Calculated properties

formula; symmetry; case; functional; average volume per atom [Å3/atom]; experiment
Co2SiO4; Fd-3m; no spin; DFT-PBEsol; 8.8; Co2SiO4 (Pnma): volume 10.62 Å³/atom (diffraction)